First-principles data

YFeO3 [Pm-3m] / r2SCAN meta-GGA / density of states within about 0.2 eV of the Fermi level 0.336 states/eV per atom / spin polarisation near the Fermi level -46.32 % / largest spin moment on one atom 3.329 μB
cubic perovskite strontium titanium oxide, (001) in-plane biaxial strain of +1.5% / rigid-ion Morse (force field) (remark: without LO-TO splitting) / top optical phonon 696 cm-1; vs experiment: unstrained SrTiO3 (cubic perovskite, Pm-3m): highest zone-centre phonon 546 cm⁻¹ (earlier experimental reports)